Simulation summary

* tetragonal Ag₃BiS₄ [#121]: HSE06 hybrid DFT cell volume per atom 25.3 Å^3/atom
* orthorhombic CaMg₂Te₃ [#71]: MACE-MPA-0 (machine-learned potential) cell volume per atom 28.8 Å^3/atom
* BaSrBiSbO6 [Cm]: r2SCAN meta-GGA cell volume per atom 15.3 Å^3/atom
* orthorhombic Mo₅RuRhAl [#25]: HISS cell volume per atom 14.6 Å^3/atom
* CsKGeCl6 [F-43m]: PET-OMat-S (machine-learned potential) cell volume per atom 30.6 Å^3/atom
* rhombohedral Sn₃Ge₂SiN₈ [#160], under 6 GPa: GGA-PBEsol cell volume per atom 10.9 Å^3/atom
* monoclinic Ga₃BiSeTe₅ [#8]: r2SCAN+rVV10 cell volume per atom 30.9 Å^3/atom
* orthorhombic Pt₂Si [#71]: HISS cell volume per atom 14.1 Å^3/atom [measured: Pt2Si (I4/mmm): volume = 15.49 Å³/atom (diffraction)]
* antiperovskite Sr₃SnO, -2.4% (001) biaxial strain: DFT-LDA cell volume per atom 24.7 Å^3/atom
* tetragonal Ti₂HfCN₂ [#139]: PET-OMAD-S (machine-learned potential) cell volume per atom 10.4 Å^3/atom
* HfRuSn [F-43m]: r2SCAN meta-GGA cell volume per atom 21.0 Å^3/atom
* rhombohedral VS₂ [#160], uniaxial [1-100] strain of -3.6%: DFT-LDA (remark: doubtful) cell volume per atom 15.3 Å^3/atom
* monoclinic K₄H₂ClBr [#10], under 4 GPa: DFT-LDA cell volume per atom 21.9 Å^3/atom
* W2Mo2Ru3Pt [Cmm2]: optB88-vdW cell volume per atom 15.1 Å^3/atom
* monoclinic Pt₂Ag₅ [#12]: HSE06 hybrid DFT cell volume per atom 16.8 Å^3/atom
* trigonal Cd₃Zn₃S₂Se₄ [#156]: HSE06 hybrid DFT cell volume per atom 24.9 Å^3/atom
* cubic ZnRhCuSi [#216]: HSE06 hybrid DFT cell volume per atom 12.9 Å^3/atom
* rhombohedral ordered Cd₀.₅Hg₀.₅S [#160]: AM05 cell volume per atom 25.4 Å^3/atom
* orthorhombic La₂Au₄ZnGaIn₂ [#21]: SOGGA cell volume per atom 21.7 Å^3/atom
* trigonal MgH₂CdO₂Cl₂ [#156]: GGA-PBEsol cell volume per atom 13.8 Å^3/atom
* orthorhombic BaSiN₂ [#64]: MS-PBEl cell volume per atom 15.5 Å^3/atom [measured: volume = 15.09 Å³/atom (150 K, diffraction)]
* cubic Co₂AlSi₃ [#224]: GGA-PBEsol cell volume per atom 13.0 Å^3/atom
* trigonal LaAu₂AgGa₂ [#164]: r2SCAN meta-GGA cell volume per atom 20.6 Å^3/atom
* tetragonal InTaO₄ [#88]: HISS cell volume per atom 11.2 Å^3/atom [measured: InTaO4 (P2/c): volume = 11.98 Å³/atom (diffraction)]
* InGa2P3 [I-4m2], -2.4% biaxial strain in the (001) plane: r2SCAN meta-GGA cell volume per atom 21.4 Å^3/atom
* orthorhombic SrO₂ [#33]: GGA-PBEsol cell volume per atom 14.5 Å^3/atom [measured: SrO2 (I4/mmm): volume = 13.76 Å³/atom (diffraction)]
* rhombohedral In₄GaPSb₄ [#160]: r2SCAN meta-GGA cell volume per atom 32.2 Å^3/atom
* Ga4Sn3GeSe4 [Cm]: rVV10 cell volume per atom 28.7 Å^3/atom
* cubic HfRuRhGa [#216]: r2SCAN meta-GGA cell volume per atom 15.1 Å^3/atom
* YRh4P3 [P4/mmm]: GGA-PBEsol cell volume per atom 14.6 Å^3/atom
* monoclinic Na₂Pt₂P₂S₇O [#8]: r2SCAN meta-GGA cell volume per atom 23.0 Å^3/atom
* tetragonal Mo₄Ru₃Al [#123]: SCAN+rVV10 cell volume per atom 14.5 Å^3/atom